Simulation summary

GW (G0W0@PBE) gives B1 CsH a calculated lowest direct band-gap energy E_dir of 4.159 eV. Experimentally, it has a band gap of 4.4 eV (at zero pressure).
HSE06@PBE predicts that LiBaF3 (Pm-3m) (+3% uniaxial strain along [001]) has a calculated lowest direct band-gap energy E_dir of 8.655 eV. Experiment gives unstrained LiBaF3 (Pm-3m) an optical gap of 10.08 eV (single crystal, VUV absorption edge).
MACE-MPA-0 (machine-learned potential) predicts that tetragonal YAlN2 (yttrium aluminum nitride) (P4/nmm, No. 129) (remark: without LO-TO splitting) has an ω_max(Γ) of 797 1/cm.
PBEsol predicts that orthorhombic W-Ir-Cu compound W2IrCu (Pmm2, No. 25) (constrained to the W2IrPt lattice) has an average DOS within approximately ±0.2 eV of the Fermi level of 0.671 states/eV per atom, a ⟨v_F⟩ of 3.897 10⁵ m/s, an orientationally averaged unscreened plasma frequency of 4.802 eV and an orientation-averaged ρλ product of 10.04 10⁻¹⁶ Ω m².
LDA gives tetragonal Ti2CN (P4/mmm, No. 123) an elastic modulus C13 of 131.6 GPa, an elastic modulus C33 of 642.6 GPa, an elastic modulus C44 of 205.1 GPa, a Voigt-Reuss-Hill Poisson ratio ν_VRH of 0.204, a polycrystalline longitudinal elastic wave velocity v_l of 10.54 km s⁻¹ and a polycrystalline shear wave velocity of 6.428 km s⁻¹. When Ti2CN (alloy, Fm-3m) is measured, the Poisson's ratio is 0.17 (sound velocity).
vdW-DF-C09 predicts that tetragonal AlPSe4 (I-4, No. 82) has an effective mass of electrons of 0.52 m0.
mBJ gives tetragonal Ca2ZnN2 (calcium zinc nitride) (I4/mmm, No. 139) a calculated bandgap of 1.66 eV. When it is measured, the band gap is 1.6 eV (crystalline Ca2ZnN2, powder).
PBEsol predicts that orthorhombic HfGeO4 (Cmmm, No. 65) has a directionally averaged hole effective mass (harmonic mean) of 1.645 m0, a G_H of 115.8 GPa, a VRH Young's modulus of 297.1 GPa, a Voigt-Reuss-Hill Poisson ratio ν_VRH of 0.283, a polycrystalline longitudinal elastic wave velocity v_l of 6.922 km s⁻¹ and a polycrystalline shear wave velocity of 3.808 km s⁻¹.
PBE predicts that NaCl-type RbBr (remark: without LO-TO splitting) has an ω_max(Γ) of 76 1/cm. Experiment gives RbBr (Fm-3m) a highest zone-centre phonon of 88 cm⁻¹ (film, far-infrared transmission).
PBEsol gives trigonal Ta-Ag compound Ta2Ag (P-3m1, No. 164) a formation enthalpy of 0.37 eV per atom.
r2SCAN predicts that rhombohedral LiNO3 (R-3c, No. 167) has a calculated lowest direct band-gap energy E_dir of 3.919 eV.
PBEsol+D3(BJ) predicts that cubic SrMg3O4 (strontium magnesium oxide) (Pm-3m, No. 221) has a bulk modulus K of 125 GPa.
PBEsol gives rhombohedral MgGeN2 (R3m, No. 160) a cell parameter a of 3.200 Å, a lattice parameter c of 16.20 Å, a density ρ of 4.334 g/cm^3, a ⟨d_NN⟩ of 1.876 Å, a shortest Ge–neighbor distance in the first coordination shell of 1.759 Å and a d_max from Ge to its first coordination shell of 1.994 Å. When MgGeN2 (Pna21) is measured, the density is 4.41 g/cm³ (X-ray density, X-ray powder diffraction).
LDA gives rock-salt SrSe (Fm-3m, No. 225) (-2.4% [110] uniaxial strain) (remark: doubtful) an effective mass of electrons of 0.34 m0.
PET-OMAD-S (machine-learned potential) predicts that face-centered cubic Ir has a G_H of 260.1 GPa, a VRH Young's modulus of 637.1 GPa, an elastic modulus C11 of 675.4 GPa, an elastic modulus C12 of 240.9 GPa, an elastic modulus C44 of 293.4 GPa and a Voigt-Reuss-Hill Poisson ratio ν_VRH of 0.225. When Ir (Fm-3m) is measured, the shear modulus is 210 GPa (fcc, 298 K, annealed), the Young's modulus is 530 GPa (fcc, 298 K, annealed), the C11 is 580 GPa (single crystal, 300 K), the C12 is 242 GPa (fcc, 298 K), the C44 is 270 GPa (0 K) and the Poisson's ratio is 0.26.
PET-MAD-S 1.6 (machine-learned potential) predicts that tetragonal B2AsSb (P-4m2, No. 115) (+2.4% equibiaxial strain in (001)) has an energy relative to the unstrained structure of 12.93 meV per atom and a mean biaxial stress (tension positive) of 5.276 GPa.
PET-OMAD-S (machine-learned potential) gives α-cristobalite SiO2 (P41212) (at 6 GPa) (remark: without LO-TO splitting) an ω_max(Γ) of 1119 1/cm. As measured, SiO2 (P41212) at ambient pressure has a highest zone-centre phonon of 1196 cm⁻¹ (powder, infrared spectroscopy).
r2SCAN predicts that PtS (P42/mmc) (-1.5% uniaxial strain along [001]) has an average lateral strain of 0.708 %.
PBEsol+D3 predicts that MgZnSe2 (P3m1) (+1% biaxial strain in the (0001) plane) has a directionally averaged hole effective mass (harmonic mean) of 0.370 m0, an energy relative to the unstrained structure of 1.305 meV per atom and a mean biaxial stress (tension positive) of 0.882 GPa.
PBE predicts that zinc-blende AlP (F-43m) (+0.5% biaxial strain in the (001) plane) (remark: doubtful: the result may have an error that comes from the set-up or the analysis) has an effective mass of electrons of 0.34 m0.
r2SCAN predicts that cubic ordered Zr0.25Hf0.75N (Pm-3m, No. 221) has a bulk modulus K of 278 GPa.
PET-OMat-S (machine-learned potential) predicts that Al2PSb (P3m1) has a mean atomic volume of 25.3 Å^3/atom.
r2SCAN predicts that AlB2-type YB2 (P6/mmm) (at 6 GPa) has a basal-plane resistivity due to electron-phonon scattering at 300 K of 12.81 μΩ-cm, a phonon-limited resistivity along the c axis at 300 K of 14.69 μΩ-cm, a dimensionless electron–phonon coupling λ_el-ph of 0.402 and an electron MFP at 300 K of 10.48 nm. In the lab, YB2 (P6/mmm) at ambient pressure shows a resistivity of 39 μΩ cm (single crystal, in the basal plane, 293 K) and a resistivity of 39 μΩ cm (300 K).
PET-OMAD-S+D3(BJ) (machine-learned potential) gives cubic HgTe (F-43m, No. 216) a mean atomic volume of 33.4 Å^3/atom. Measurements on it find a volume of 33.70 Å³/atom (diffraction).
PBEsol gives tetragonal TiSi2C3 (I-4m2, No. 119) (remark: doubtful) an effective mass of electrons of 0.30 m0.
GFN1-xTB (tight binding) gives α-Sn (+0.5% equibiaxial strain in (001)) a mean atomic volume of 34.5 Å^3/atom. In the lab, unstrained Sn (Fd-3m) shows a volume of 34.19 Å³/atom (diffraction).
PBEsol gives CaCd2Sb2 (P-3m1) (remark: without LO-TO splitting) an ω_max(Γ) of 165 1/cm.
PBEsol gives C15 YAl2 an average DOS within approximately ±0.2 eV of the Fermi level of 0.598 states/eV per atom, an orientationally averaged unscreened plasma frequency of 3.500 eV and an orientation-averaged ρλ product of 17.40 10⁻¹⁶ Ω m².
PBE predicts that rhombohedral NaTiSe2 (sodium titanium selenide) (R-3m, No. 166) has a calculated bandgap of 0.00 eV.
LDA predicts that TiNbRu2 (P4/mmm) has an average DOS within approximately ±0.2 eV of the Fermi level of 0.748 states/eV per atom and a ⟨v_F⟩ of 3.621 10⁵ m/s.
PBEsol gives AlB2-type TiB2 (P6/mmm) (at 2.5 GPa) a relative volume variation of -0.933 %.
r2SCAN predicts that Hf2ZrCN2 (P-3m1) has a basal-plane resistivity scaling figure of merit (ρ_0λ) of 8.573 10⁻¹⁶ Ω m², an out-of-plane (c-axis) ρλ product of 9.689 10⁻¹⁶ Ω m², a Voigt-Reuss-Hill Poisson ratio ν_VRH of 0.217, a polycrystalline longitudinal elastic wave velocity v_l of 6.734 km s⁻¹, a polycrystalline shear wave velocity of 4.046 km s⁻¹ and a Debye temperature from elastic constants of 581.0 K.